First-principles data

[r2SCAN+U] HfO₆V₂ (#12): maximum phonon frequency = 1043 cm-1, frequency of the highest longitudinal optical (LO) mode at the Γ point = 1029 cm-1, phonon band center = 393 cm-1, Debye temperature from the mean lattice vibrational frequency = 754 K, largest gap in the phonon spectrum = 61 cm-1, zero-point energy (ZPE) = 73.1 meV/atom
[r2SCAN+rVV10] defect chalcopyrite In₂Se₄Zn: average on-site force constant of Zn = 95 N/m, average on-site force constant of In = 143 N/m, average on-site force constant of Se = 121 N/m
[HSE06 + spin-orbit coupling] Ba₂InLaO₅ (#36), mobile electrons: Seebeck coefficient S at T = 600 K and doping concentration 1e+18 cm⁻³ = -470 μV K⁻¹, Seebeck coefficient S at T = 600 K and doping concentration 1e+19 cm⁻³ = -275 μV K⁻¹, Seebeck coefficient S at T = 600 K and doping concentration 1e+20 cm⁻³ = -109 μV K⁻¹
[r2SCAN] O₁₂WY₆ (#148), 300 K: phononic part of the thermal conductivity = 4.6 W/(m·K), κ_L (isotopically pure) = 4.6 W/(m·K), phonon thermal conductivity for a grain size of 100 nm = 3.1 W/(m·K), lattice thermal diffusivity α_L = 1.9 mm²/s, C_V per unit volume = 2.42 MJ/(m³ K), specific-heat-weighted anharmonic phonon linewidth in percent of frequency = 2.5
[r2SCAN] chalcopyrite CdSiAs2 (I-42d), Si 2p core level, reference: silicon, in space group 227: VBM-referenced binding energy (BE) = 99.91 eV, core-level binding energy shift = 1.12 eV, initial-state core-level shift = 1.19 eV, screening contribution to the core-level shift = -0.06 eV
[r2SCAN+rVV10] La3CuGeSe7 (P63): average volume per atom = 26 Å³/atom [observed: volume 25.46 Å³/atom (diffraction)]
[r2SCAN] chalcopyrite AgAlTe₂, Ag 3d, reference: silver, in space group 225: VBM-referenced binding energy (BE) = 367.85 eV, core-level binding energy shift = -0.45 eV, initial-state core-level shift = -1.27 eV, screening contribution to the core-level shift = 0.82 eV
[r2SCAN] CCa₂F₂O₃ (#60): ion-clamped dielectric constant = 2.59, ionic permittivity = 11.4, refr. index = 1.61, birefringence Δn = 0.085, sub-gap reflectivity R = 0.055, electronic contribution to the polarizability = 7.72 Å³ per formula unit [observed: refractive index 1.593 (brenkite, at 589 nm, greatest principal value)]
[r2SCAN+rVV10] GaS₃Te (#14): maximum phonon frequency = 411 cm-1, phonon band center = 197 cm-1, Debye temperature from the mean lattice vibrational frequency = 379 K, largest gap in the phonon spectrum = 93 cm-1, zero-point energy (ZPE) = 36.7 meV/atom, specific heat capacity at constant volume c_V (T = 298 K) = 0.385 J/(g K)
[r2SCAN and HSE06] melilite-type Ba₂CuGe₂O₇: effective e_33 along the optimum direction = 0.19 C/m2, largest longitudinal piezoelectric charge coefficient = 3.3 pC/N, highest piezoelectric d constant for shear deformation = 9.0 pC/N, magnitude of the hydrostatic piezoelectric coefficient d_h = 0.0 pC/N, longitudinal piezoelectric g constant maximised over direction = 37.9 mV m/N, max. thickness-mode k² = 0.3 %
[r2SCAN+U] Co₂Mn₃O₈ (#31): rms vibrational amplitude of cobalt along a single axis at T = 0 K = 0.040 angstrom, rms vibrational amplitude of manganese along a single axis at T = 0 K = 0.035 angstrom, rms vibrational amplitude of oxygen along a single axis at T = 0 K = 0.051 angstrom
[r2SCAN+U and HSE06] CoO₆RuSr (#149): max. thickness-shear k² = 1.9 %, highest e_31,f under substrate clamping = 0.54 C/m2, (e_31,f²/ε)_max = 2.1 GPa
[r2SCAN] hexagonal GaO₃Y (#185): specific heat capacity at constant volume c_V (T = 298 K) = 0.469 J/(g K)
[r2SCAN] FeB-type GeZr: temperature coefficient of resistivity at 300 K = 0.37 % per K, ρ(77 K) = 3.6 μΩ·cm, 8 nm wire resistivity at 300 K along the best of three axes = 72 μΩ·cm, 300 K current-weighted mean free path of conduction electrons = 18 nm, Drude relaxation time at 300 K = 32 fs, κ_el at 300 K from the Wiedemann–Franz relation = 27 W/(m·K)
[r2SCAN+rVV10] MgTe (#160): E_hull = 0.0 meV/atom, cohesion energy = 3.19 eV/atom, ρ = 3.78 g/cm^3, energy of formation including the spin-orbit interaction = -1.020 eV/atom [observed: MgTe (P63mc): formation enthalpy -1.08 eV/atom (powder, tabulated experimental enthalpy); MgTe (phase not stated): cohesive energy 132 kcal/mol (four-coordinate structure); MgTe (wurtzite, P63mc): density 3.85 g/cm³]
[r2SCAN+U] B₄Cr₃LaO₁₂ (#155): average volume per atom = 10 Å³/atom
[r2SCAN and r2SCAN+rVV10] ordered Hg₀.₂₅Cd₀.₇₅Te (#121): static dielectric constant = 13
[r2SCAN] AgO₈ScSe₂ (#12): wavenumber of the most intense infrared band = 786 cm-1, maximum IR mode intensity = 2011 km/mol, total infrared intensity = 8041 km/mol, wavenumber of the highest-lying longitudinal polar phonon = 964 cm-1
[r2SCAN] Ag₂MgS₄Sn (#111): powder SHG coefficient = 4.14 pm/V, maximum SHG coefficient d for parallel pump and harmonic polarizations = 5.65 pm/V, Miller's ratio = 0.034 pm/V
[r2SCAN] scheelite-type CaMoO₄: Fröhlich α (electrons) = 4.65, electron polaron binding energy = 300 meV, polaron effective mass m*_p (electron) = 10 mₑ, valence-band Fröhlich constant = 4.66, polaron binding energy for holes = 302 meV, average longitudinal optical (LO) phonon energy = 60 meV
[r2SCAN+U] AlCoO₃ (#148): average on-site force constant of Co = 520 N/m, average on-site force constant of Al = 318 N/m, average on-site force constant of O = 309 N/m
[r2SCAN + spin-orbit coupling] YScO2S (P4mm), electrons: Seebeck coefficient S at T = 600 K and doping concentration 1e+18 cm⁻³ = -644 μV K⁻¹, Seebeck coefficient S at T = 600 K and doping concentration 1e+19 cm⁻³ = -446 μV K⁻¹, Seebeck coefficient S at T = 600 K and doping concentration 1e+20 cm⁻³ = -255 μV K⁻¹, Seebeck coefficient S at T = 600 K and doping concentration 1e+21 cm⁻³ = -115 μV K⁻¹
[r2SCAN+rVV10 and r2SCAN] BaAg2SiSe4 (I222): wavenumber of the most intense infrared band = 402 cm-1, maximum IR mode intensity = 413 km/mol, total infrared intensity = 1567 km/mol, wavenumber of the highest-lying longitudinal polar phonon = 429 cm-1
[r2SCAN] Pt₄Sb₄Ti₂Zr (#121) (remark: signs depend on the cell's orientation): piezoelectric stress constant (e14) = -0.21 C/m2, piezoelectric stress constant (e36) = -0.17 C/m2